r²SCAN predicts that TaB (space group Cmcm) has a volume of 11 Å³ per atom. In the lab, it shows a volume of 11.21 Å³/atom (diffraction).
GGA-PBE gives AlBP<sub>2</sub> (space group P3m1) (under biaxial strain of +0.5% in the (11-20) plane) a volume of 16 Å³ per atom.
DFT-LDA gives antifluorite Rb2S (space group Fm-3m) (at 4 GPa) a static dielectric constant of 5.
PET-OMAD-S (machine-learned potential) gives the Pt-Cu compound PtCu<sub>3</sub> (space group Pm-3m) a bulk modulus of 185 GPa.